First-principles data

DFT (PBEsol) run on TaCoIrNi [Pmmm] finished: elastic-constant Debye temperature T_D = 432.4 K
r2SCAN meta-GGA run on IrPt2Cu3 [Pmmm] (remark: without LO-TO splitting) finished: top zone-centre optical mode = 226 cm⁻¹
r²SCAN+D3(BJ) run on Se₂S [C2, #5] finished: mean atomic volume = 26.3 Å^3/atom
BLYP run on CaYB₂Se₆ [R3̄, #148] finished: calculated energy band gap = 0.00 eV
r2SCAN meta-GGA run on Na₂InBiI₆ [R3, #146] finished: mean atomic volume = 41.9 Å^3/atom
MACE-MPA-0 (machine-learned potential) run on iridium diselenide (IrSe₂) [P4₂/mnm, #136] finished: mean atomic volume = 21.3 Å^3/atom; vs experiment: IrSe2 (Pnma): volume = 19.35 Å³/atom (diffraction)
r2SCAN meta-GGA run on ordered SrSn₀.₇₅Si₀.₂₅ [Pmm2, #25] finished: formation energy per atom = -0.71 eV atom⁻¹
DFT (PBEsol) run on Ta₃HfO₈ [I4̄2m, #121], on the lattice of Ta3TiO8 finished: D(E) averaged from about 0.4 eV below to about 0.4 eV above E_F = 0.895 states/eV per atom
MACE-MPA-0 (machine-learned potential) run on Cd₅Mg₂Te₇ [R3m, #160] finished: mean atomic volume = 36.2 Å^3/atom
r²SCAN+rVV10 run on SnTiMoS₆ [P3m1, #156] finished: mean atomic volume = 20.0 Å^3/atom
r²SCAN+D3(BJ) run on iodine trichloride (ICl₃) [P1̄, #2], at 0.5 GPa (remark: doubtful) finished: conduction-band effective mass = 0.57 mₑ
r²SCAN+D3(BJ) run on C4H9Cl2F3O3PSSb [P21/c] finished: conduction-band effective mass = 2.97 mₑ
r²SCAN+SOC run on molybdenum diphosphide (MoP₂) [C2/m, #12], +2.4% uniaxial strain along [001] finished: mean atomic volume = 14.8 Å^3/atom
r²SCAN-L run on AuAg2Se2 [C2/m] (remark: doubtful: it includes the strain energy of another functional's geometry) finished: formation energy per atom = -0.04 eV atom⁻¹
DFT (PBEsol) run on MnIrCoPb [F4̄3m, #216], on the lattice of MnIrCoGe finished: elastic-constant Debye temperature T_D = 318.1 K
r2SCAN meta-GGA run on Pd₈SbP₂ [C2/m, #12], -1.5% biaxial strain in the (100) plane finished: cell parameter a = 7.480 angstrom, lattice constant b = 10.66 angstrom, cell parameter along the c axis = 4.322 angstrom, D_calc = 10.30 g cm⁻³, mean nearest-neighbor separation = 2.403 angstrom, shortest Pd–neighbor distance in the first coordination shell = 2.309 angstrom